DFT results

Formula & Symmetry & System & Functional & Remark & Computed lowest direct band-gap energy E$_{dir}$ [eV] & measured \\
\hline
alpha-quartz-type GaAsO4 & P3121 & +0.8% biaxial strain in the (10-10) plane & HSE06@PBE & - & 5.180 & - \\
InGaO$_3$ & R$\bar{3}$ & (0001) plane strained biaxially by -0.5% & PBEsol & - & 1.875 & unstrained InGaO3 (β-Ga2O3 type, C2/m): band gap 3.3 eV (approximate) \\
HfSiO4 & P-3m1 & at 0.5 GPa & PBEsol & - & 4.205 & - \\
2H-tungsten disulfide & - & - & LDA & - & 1.882 & smallest direct gap 1.97 eV (spectroscopic ellipsometry) \\
Sc$_2$InGaN$_4$ & Pmmm & - & PBE0 & doubtful: the step to a band edge, which was taken from another method's bands, may not hold here & 2.248 & - \\
Ba$_2$BiTaO$_6$ & C2/m & - & GW (G0W0@PBE) & - & 3.506 & Ba2BiTaO6 (R-3): band gap 3.2 eV (film, 40 nm, optical absorption) \\
Sc$_3$InAlN$_5$ & R3m & (0001)-plane biaxial strain: +3.6%, cell clamped out of plane & LDA & - & 1.749 & - \\
InGaAlN$_3$ & P3m1 & (0001)-plane biaxial strain: +2.25%, cell clamped out of plane & HSE06@PBE & - & 1.577 & - \\
tetragonal BaTiO3 & P4mm & -0.5% uniaxial strain along [100] & r²SCAN & - & 2.663 & unstrained BaTiO3 (tetragonal, P4mm): smallest direct gap 3.13 eV (single crystal, 298 K, from k^2 extrapolation, optical absorption edge) \\
ZB gallium arsenide & - & (110) plane strained biaxially by +0.75% & PBE0 & - & 1.315 & unstrained GaAs (zincblende, F-43m): band gap 1.4 eV \\
Ti$_2$N$_2$Se & Cmc2$_1$ & - & HSE06 & - & 1.714 & - \\
Hf$_2$Se$_3$S & - & two-dimensional structure, uniaxial Δa/a$_0$ = -1.6%, with a the shortest lattice vector & PBE & - & 0.570 & - \\
Zn2SiO4 & I-42d & -3% biaxial strain in the (001) plane & PBE+D3(BJ) & - & 2.802 & unstrained Zn2SiO4 (willemite, R-3): band gap 5.4 eV \\
InGa2AlSe4 & P3m1 & +2% biaxial strain in the (0001) plane, other dimensions held & PBE+D4 & - & 0.499 & - \\
silica & Fd$\bar{3}$m & at p = 1.5 GPa & HSE06 & - & 7.150 & SiO2 (P42/mnm) at ambient pressure: optical gap 8.75 eV (single crystal, 290 K, optical absorption threshold) \\
Li$_2$CuSb & F$\bar{4}$3m & (001) plane strained biaxially by +2% & HSE06 & - & 1.919 & - \\
KLiTa$_2$O$_6$ & R3 & - & PBE & - & 2.898 & - \\
Ca5Cl2Br8 & P4/n & on the lattice of Sr5Cl2Br8 & HSE06@PBE & - & 5.463 & - \\
t-hafnium oxide & - & (001) plane strained biaxially by -1.2% & PBEsol & - & 4.561 & unstrained HfO2 (monoclinic, P21/c): smallest direct gap 5.61 eV (powder, 300 K, diffuse reflectance) \\
Ga$_2$AlN$_3$ & P6$_3$mc & (10$\bar{1}$0) plane strained biaxially by -3% & PBE+D2 & - & 2.737 & Ga2AlN3 (alloy, P63mc): band gap 4.09 eV (film, photoluminescence peak) \\
Cs4LiAgV2O8 & Cm & - & HSE06 & - & 4.737 & - \\
GaAl$_3$N$_4$ & P$\bar{4}$3m & - & HSE06 & - & 4.679 & Al0.75Ga0.25N (alloy, wurtzite, P63mc): band gap 5.25 eV (film, 300 K, deep-UV photoluminescence) \\
Al$_{2}$LuO$_{6}$Y & P4/mmm, No. 123 & at 8 GPa & PBEsol & - & 3.565 & - \\
Mo4SSe3Te4 & Pm & -2.4% uniaxial strain along [010], other dimensions held & HSE06@PBE & - & 1.319 & - \\